{"compound": "RbPdO6Br", "space_group": "P312", "method": "r2SCAN+D3(BJ)-ATM", "remark": "without LO-TO splitting", "highest-frequency Γ mode without LO–TO splitting [cm-1]": 670}
{"compound": "CaNbNO2", "space_group": "P4mm", "method": "r²SCAN", "remark": "without LO-TO splitting", "highest-frequency Γ mode without LO–TO splitting [cm-1]": 864}
{"compound": "CrAlF6", "space_group": "R-3", "method": "HSE12s", "remark": "without LO-TO splitting", "highest-frequency Γ mode without LO–TO splitting [cm-1]": 711}
{"compound": "CuAl2-type Ta2Ni", "space_group": "I4/mcm", "system": "+3% biaxial strain in the (001) plane, other dimensions held", "method": "PBEsol", "remark": "without LO-TO splitting", "highest-frequency Γ mode without LO–TO splitting [cm-1]": 335}
{"compound": "ordered BaZr0.5Ti0.5N2", "space_group": "P4mm", "system": "+2.4% (001) biaxial strain", "method": "LDA", "remark": "without LO-TO splitting", "highest-frequency Γ mode without LO–TO splitting [cm-1]": 793}
{"compound": "Al5As2Sb3", "space_group": "I-4m2", "method": "PET-OMAD-S (machine-learned potential)", "remark": "without LO-TO splitting", "highest-frequency Γ mode without LO–TO splitting [cm-1]": 348}
{"compound": "KNaO", "space_group": "Cmce", "method": "Hartree-Fock", "remark": "without LO-TO splitting", "highest-frequency Γ mode without LO–TO splitting [cm-1]": 448}
{"compound": "In5AlN3P3", "space_group": "P3m1", "method": "r²SCAN", "remark": "without LO-TO splitting", "highest-frequency Γ mode without LO–TO splitting [cm-1]": 699}
{"compound": "YAu5", "space_group": "P6/mmm", "method": "MACE-MPA-0 (machine-learned potential)", "remark": "without LO-TO splitting", "highest-frequency Γ mode without LO–TO splitting [cm-1]": 199}
{"compound": "Ba2SiSe5", "space_group": "Cm", "method": "r²SCAN", "remark": "without LO-TO splitting", "highest-frequency Γ mode without LO–TO splitting [cm-1]": 460}
{"compound": "Ag2InSnSb2", "space_group": "R3m", "system": "-1.5% uniaxial strain along [0001]", "method": "PBEsol", "remark": "without LO-TO splitting", "highest-frequency Γ mode without LO–TO splitting [cm-1]": 140}
{"compound": "HfZrSe4", "space_group": "C2/m", "method": "r2SCAN+rVV10", "remark": "without LO-TO splitting", "highest-frequency Γ mode without LO–TO splitting [cm-1]": 242}
{"compound": "MnCo", "space_group": "Pm-3m", "method": "HISS", "remark": "doubtful; without LO-TO splitting", "highest-frequency Γ mode without LO–TO splitting [cm-1]": 231}
{"compound": "RbIO3", "space_group": "Pmn21", "system": "on the lattice of CsIO3", "method": "r²SCAN", "remark": "without LO-TO splitting", "highest-frequency Γ mode without LO–TO splitting [cm-1]": 795}
{"compound": "TiAu4", "space_group": "I4/m", "system": "-0.75% uniaxial strain along [100]", "method": "PBEsol", "remark": "without LO-TO splitting", "highest-frequency Γ mode without LO–TO splitting [cm-1]": 208}
{"compound": "NaPtO6I", "space_group": "P312", "method": "MACE-MPA-0 (machine-learned potential)", "remark": "without LO-TO splitting", "highest-frequency Γ mode without LO–TO splitting [cm-1]": 587}
{"compound": "Ta4Al2CN", "space_group": "P-3m1", "method": "PBEsol", "remark": "without LO-TO splitting", "highest-frequency Γ mode without LO–TO splitting [cm-1]": 698}
{"compound": "HfZr2", "space_group": "P6/mmm", "system": "-1.5% (0001) biaxial strain", "method": "HSE03", "remark": "without LO-TO splitting", "highest-frequency Γ mode without LO–TO splitting [cm-1]": 163}
{"compound": "ordered Ba0.5Ca0.5F", "space_group": "R-3m", "system": "+1.6% axial strain along [11-20] at fixed cross-section", "method": "PBEsol", "remark": "without LO-TO splitting", "highest-frequency Γ mode without LO–TO splitting [cm-1]": 307}
{"compound": "ordered AlP0.4As0.6", "space_group": "I-4m2", "method": "PBEsol", "remark": "without LO-TO splitting", "highest-frequency Γ mode without LO–TO splitting [cm-1]": 440}
{"compound": "B2PSb", "space_group": "R3m", "method": "MACE-MPA-0+D3(BJ) (machine-learned potential)", "remark": "without LO-TO splitting", "highest-frequency Γ mode without LO–TO splitting [cm-1]": 590}
{"compound": "Li2O", "space_group": "Fm-3m", "system": "+2.4% biaxial strain in the (110) plane", "expt.": "unstrained Li2O (antifluorite, Fm-3m): highest zone-centre phonon 520 cm⁻¹ (powder, Raman spectroscopy)", "method": "AM05", "remark": "without LO-TO splitting", "highest-frequency Γ mode without LO–TO splitting [cm-1]": 518}
{"compound": "TiNi2Si2", "space_group": "I4/mmm", "system": "at 10 GPa", "method": "SevenNet-0 (machine-learned potential)", "remark": "without LO-TO splitting", "highest-frequency Γ mode without LO–TO splitting [cm-1]": 593}
{"compound": "P", "space_group": "P2/m", "system": "+1% axial strain along [010] at fixed cross-section", "expt.": "unstrained P (orthorhombic A17 black phosphorus, Cmce): highest zone-centre phonon 467 cm⁻¹ (Raman)", "method": "rVV10", "remark": "without LO-TO splitting", "highest-frequency Γ mode without LO–TO splitting [cm-1]": 442}